{"compound": "Pb₂ZrTiO₆", "space_group": "Imm2", "method": "PBEsol+U", "calculated band gap [eV]": 2.67}
{"compound": "Cd₄Te₃Se", "space_group": "P4̄3m", "system": "-1% biaxial strain in the (111) plane", "method": "GLLB-SC", "calculated band gap [eV]": 1.13}
{"compound": "BiCuSeO", "space_group": "P4/nmm", "system": "-2% biaxial strain in the (110) plane", "experimental value": "unstrained BiCuSeO (ZrSiCuAs type, P4/nmm): band gap 0.8 eV (indirect)", "method": "HSE06", "calculated band gap [eV]": 1.22}
{"compound": "Bi4S3Te3", "space_group": "R3m", "system": "-0.5% biaxial strain in the (0001) plane", "experimental value": "unstrained Bi2Te1.5S1.5 (alloy, R-3m): band gap 0.2 eV (ARPES at 10-80 K)", "method": "PBE0", "calculated band gap [eV]": 1.19}
{"compound": "BeY₃PS₄", "space_group": "P4̄3m", "system": "-4.5% biaxial strain in the (001) plane, other dimensions held", "method": "PBE", "calculated band gap [eV]": 1.50}
{"compound": "GeSi₂N₄", "space_group": "Pm", "system": "-3% uniaxial strain along [001], other dimensions held", "method": "r2SCAN+D3(BJ)", "calculated band gap [eV]": 4.11}
{"compound": "YGaAl₄N₆", "space_group": "Cm", "system": "+4.5% biaxial strain in the (100) plane, other dimensions held", "method": "PBE", "calculated band gap [eV]": 2.16}
{"compound": "ScAlN₂", "space_group": "R3̄m", "method": "HSE06", "calculated band gap [eV]": 1.96}
{"compound": "MgPbZr₂S₆", "space_group": "Pmm2", "method": "PBEsol", "calculated band gap [eV]": 1.37}
{"compound": "Mg₂Sn₃O₈", "space_group": "P6₃mc", "method": "PBE0", "calculated band gap [eV]": 4.31}
{"compound": "InAl₃O₆", "space_group": "R3", "system": "on the lattice of GaAl3O6", "method": "PBE", "calculated band gap [eV]": 3.99}
{"compound": "IrNi3Si8", "space_group": "R-3m", "method": "rev-vdW-DF2", "calculated band gap [eV]": 0.00}
{"compound": "LaAgW₂O₈", "space_group": "C2/m", "system": "-3% biaxial strain in the (001) plane", "method": "HSE06@PBE", "calculated band gap [eV]": 4.54}
{"compound": "WMoSe₂Te₂", "space_group": "P6̄m2", "system": "+0.75% biaxial strain in the (0001) plane", "method": "B3PW91", "remark": "doubtful: the step to a band edge, which was taken from another method's bands, may not hold here", "calculated band gap [eV]": 1.06}
{"compound": "Fe₃Co₂Mn", "space_group": "P3̄m1", "method": "PBE", "calculated band gap [eV]": 0.00}
{"compound": "Ti₄PtPd₃Si₈", "space_group": "Pm", "method": "LDA", "calculated band gap [eV]": 0.00}